La2BeSi3O10 in P3_2 | r2SCAN | theoretical density: 4.48 g cm⁻³ | signed distance to the hull of all other phases (positive above): 9 meV per atom | cohesive energy of the solid: 6.71 eV per atom
U5CN3 in R3m | r2SCAN (remark: the magnetic order is undecided) | net magnetization: 0.0 μB/atom
CsRbSe in Pnma | PBE | average volume per atom: 48 Å³/atom
Li2BeF4 in I-42d | HSE06 | calculated electronic band gap: 10.4 eV
FeCr2S4 in P-3m1 | PBE | average volume per atom: 17 Å³/atom; vs lab value: FeCr2S4 (Fd-3m): volume = 17.85 Å³/atom (diffraction)
Rb2Mo3AuAs3 in P2_1/m | r2SCAN+rVV10 | average volume per atom: 25 Å³/atom
Na3Li2Ni3N3 in P-62m | r2SCAN | net magnetization: 0.0 μB/atom
NaLi2P in P6_3/mmc | r2SCAN | net magnetization: 0.0 μB/atom
Be2BrF3 in Ima2 | r2SCAN | calculated electronic band gap: 6.2 eV
LuO(OH) in Pnma | r2SCANh | average volume per atom: 10 Å³/atom
BeCN2 in Pnma | r2SCAN | calculated electronic band gap: 2.6 eV
Fe5Si3C in P6_3/mcm | PBEsol | ΔH_f: -0.3 eV per atom
KNbCl6 in P-6c2 | HSE06 | calculated electronic band gap: 3.4 eV
V4C3H2 in R-3m | r2SCAN | bulk elastic modulus: 266 GPa
PdF2 in Pbca | r2SCAN linear response, Monte Carlo | Néel temperature from linear-response theory: 361 K; vs lab value: PdF2 (cubic (fluorite-type), Pa-3): Néel temperature = 190 K
Ca2CuZn2Sb3 in P-3m1 | HSE06 | net magnetization: 0.0 μB/atom